DFT results

r2SCAN+rVV10 run on AcSnN (space group P21/c) finished: cell volume per atom = 24.1 Å³/atom
HSE06 hybrid DFT run on Mg3SeO6 (space group R3, rhombohedral) finished: calculated direct gap Eg^dir = 4.76 eV
DFT (PBEsol) run on Ba2BF7 (space group I-4m2, tetragonal) finished: calculated direct gap Eg^dir = 6.44 eV
r2SCAN meta-GGA run on Rh2ErLi (space group Fm-3m, cubic) finished: cell volume per atom = 15.8 Å³/atom
r2SCAN meta-GGA run on ScLu2YbO6 (space group R3, rhombohedral) finished: cell volume per atom = 13.1 Å³/atom
BEEF-vdW run on Ni2SrAs2 (space group I4/mmm, tetragonal) finished: cell volume per atom = 18.6 Å³/atom
r2SCAN+U, with Nd³⁺ and U = 5 eV run on monoclinic NbNdO4, U: 5, valence: 3 finished: position of the highest occupied 4f level (r2SCAN+U) = -1.9 eV, lowest empty 4f level in r2SCAN+U = 5.0 eV
r2SCAN+U run on NiAgF5 (space group C2/c, monoclinic) finished: E_AFM − EFM at the same geometry = -9.6 meV per magnetic atom, Δ(E_↑↓ − E_↑↑) per 1% increase in cell volume = -0.25 meV per magnetic atom, ratio of magnetic moment magnitudes, parallel to antiparallel spin order = 1.02, excess volume ΔV/V of the FM configuration over the antiparallel configuration = -0.10 %
DFT (PBE) run on RhBaSi (space group P4/nmm, tetragonal) finished: cell volume per atom = 28.3 Å³/atom
r2SCAN meta-GGA run on In5Ni8Co (space group Amm2, orthorhombic) finished: cell volume per atom = 14.6 Å³/atom
r2SCAN meta-GGA run on Sn2Mg4Cs (space group R-3m, rhombohedral) finished: ρ = 3.57 g/cc, energy above the convex hull of competing phases = 38 meV per atom, cohesive energy = 2.22 eV atom⁻¹, density of states at the Fermi level = 0.29 per eV per atom
r2SCAN meta-GGA run on K2OsNbO6 (space group P63mc) finished: maximum magnetic moment on an individual atom = 1.21 μB, magnetic polarization J = 0.00 T, FM stabilisation energy against the most favourable competing order = -85 meV per magnetic atom
DFT (PBE) run on La2Li2Sb3As (space group I4mm, tetragonal) finished: ρ = 5.95 g/cc, energy above the convex hull of competing phases = 18 meV per atom, cohesive energy = 3.78 eV atom⁻¹, density of states at the Fermi level = 0.18 per eV per atom
r2SCAN+U run on MnBaLiO3 (space group C2/m, monoclinic) finished: magnetic moment per atom = 0.00 μB per atom
r2SCAN+U+rVV10 run on CrHgCs2Cl6 (space group I4/mmm, tetragonal) finished: cell volume per atom = 28.3 Å³/atom
r2SCAN+U run on Mn5SrO6 (space group C2, monoclinic) finished: magnetic moment per atom = 0.00 μB per atom
r2SCAN+U run on VNiLiF7 (space group C2, monoclinic) finished: cell volume per atom = 11.1 Å³/atom
DFT (PBE) run on VPO4 (space group I-4) finished: enthalpy of formation = -2.16 eV atom⁻¹
r2SCAN meta-GGA run on Li3SiBO5 (space group P1) finished: cell volume per atom = 8.7 Å³/atom
r2SCAN meta-GGA run on Sr2Si (space group P2_1/c, monoclinic) finished: cell volume per atom = 36.9 Å³/atom; vs experiment: Sr2Si (Pnma): volume 33.35 Å³/atom (diffraction)
r2SCAN+U run on FeHPO4·H2O (space group P2_1, monoclinic) finished: ρ = 2.65 g/cc, energy above the convex hull of competing phases = 10 meV per atom
DFT (PBEsol) run on CuNi2C3N3 (space group Cmc2_1, orthorhombic) finished: enthalpy of formation = 0.51 eV atom⁻¹
HSE06 hybrid DFT run on Ta2CaLi2O7 (space group I4/mmm, tetragonal) finished: calculated bandgap = 3.66 eV
r2SCAN+D4 run on Hg3O2F2 (space group P-1, triclinic) finished: magnetic moment per atom = 0.00 μB per atom